First-principles data

According to r2SCAN, Ba₄Ag₂O (P2₁/m, #11) has a volume of 39.8 Å³/atom.
At the BLYP level, the Sc₂AlSi₂ (100) surface (P4/mbm, #127) (thickness t = 16.4 Å) shows a work function of 2.82 eV.
According to HSE06, a neutral Y-on-Bi antisite in Y4BiAs2Se (P2/m) (32-atom cell, from the pure elements) (remark: doubtful: it includes the strain energy of another functional's geometry) has a formation energy of 6.50 eV.
According to r2SCAN, a substitutional Ir impurity at the Mg site (Ir_Mg) in wolframite-type magnesium molybdate (sublattice concentration 1/4) has a lattice constant a of 4.651 Å, a lattice constant b of 5.671 Å, a lattice constant c of 4.933 Å, a mean distance from the doped site to its 6 nearest neighbours of 2.034 Å and a change in volume per atom of -0.359 %.
At the PBEsol level, Ca substituting for Ba in 2H-BaNiO3 (P63/mmc) (1 in 6) shows a substitution energy of 0.73 eV.
At the r2SCAN level, a neutral Ni-on-Re antisite in NiRe2O8 (P-3m1) (33-atom cell) shows a calculated widest gap near the Fermi level of 0.966 eV and a calculated gap between filled and empty levels of 0.000 eV.
At the PBEsol level, Y₃Fe₄B₄C₃ (I4/mmm, #139) shows an elastic constant C13 of 95.27 GPa, an elastic constant C33 of 333.7 GPa, an elastic constant C44 of 73.51 GPa, a largest spin moment on one atom of 1.680 μB and a Poisson's ratio (Hill average) of 0.286.
At the r²SCAN+D4 level, the ordered Cd₀.₅Zn₀.₅S₀.₇₅Se₀.₂₅ (112̄0) surface (R3m, #160) (thickness t = 8.0 Å) shows a surface energy of 0.52 J/m2.
At the r2SCAN level, the hexagonal TbH₃O₃ (0001) surface (thickness t = 7.0 Å) shows a surface energy of 0.48 J/m2.
At the rMS-RPBEl level, V₃Cu (Cmmm, #65) shows a density of states within about 0.2 eV of the Fermi level of 0.909 states/eV per atom and a mean Fermi velocity of 3.321 10⁵ m/s.
According to vdW-DF2, the CuSnBiTe₃ (010) surface (P2₁/m, #11) (thickness t = 8.5 Å) has a calculated band gap of 0.74 eV.
According to r2SCAN, the Ni₂CuAl₃ (110) surface (P4/mmm, #123) (thickness t = 8.2 Å) has a work function of 4.78 eV.
In the lab, CsPbI3 (Pnma) shows a formation enthalpy of -538.9 kJ/mol (solution calorimetry in DMSO). At the BEEF-vdW level, caesium lead iodide (Cmcm, #63) shows a formation energy of -1.27 eV/atom.
At the r2SCAN level, Tl substituting for K in K2LiScCl6 (I4/m) (1 in 10) shows a substitution energy of 2.13 eV.
At the PET-OMat-S (machine-learned potential) level, a substitutional Co impurity at the Cr site (Co_Cr) in CrMnPd₆ (P4/mmm, #123) (sublattice concentration 1/4) shows a substitution energy of 0.61 eV.
According to LDA, the (11-20) surface of Zr2GaC (R-3m) (6.6 Å film) has a work function of 3.33 eV.
At the r²SCAN+SOC level, the ScAgZn₂ (110) surface (Fm3̄m, #225) (thickness t = 18.0 Å) (remark: doubtful: it includes the strain energy of another functional's geometry) shows a surface energy of 1.27 J/m2.
At the PBEsol level, the (0001) surface of Ti3Nb2Al2 (R-3m) (6.7 Å film) shows a work function of 3.30 eV.
At the TASK level, a substitutional Cd impurity at the Bi site (Cd_Bi) in cesium nonachlorodibismuthate (P321, #150) (sublattice concentration 1/4) (remark: doubtful) shows a net spin moment of the cell of 0.334 μB and a largest spin moment on one atom of 0.042 μB.
According to r²SCAN+SOC, a substitutional In impurity at the Au site (In_Au) (6-fold site) in YPdAu₄ (R3m, #160) (sublattice concentration 1/16) has a density of states within about 0.4 eV of the Fermi level of 0.416 states/eV per atom.
According to mBEEF, the K₂CdSnS₄ (100) surface (C2, #5) (thickness t = 14.2 Å) has an electron affinity of 3.74 eV.
According to r2SCAN, Ca2Hf3ZrIr4 (C222) has a density of states within about 0.4 eV of the Fermi level of 0.600 states/eV per atom and an energy of mixing from CaHf2Ir2 and CaZr2Ir2 in the I4/mmm structure of 1.091 meV/atom.
According to SevenNet-0 (machine-learned potential), the Co₅Al (101̄0) surface (P6̄2m, #189) (thickness t = 7.4 Å) has a surface energy of 2.33 J/m2.
According to TM, a neutral Rb vacancy in Rb2NaP (P63/mmc) (32-atom cell) has a net spin moment of the cell of 0.999 μB and a largest spin moment on one atom of 0.063 μB.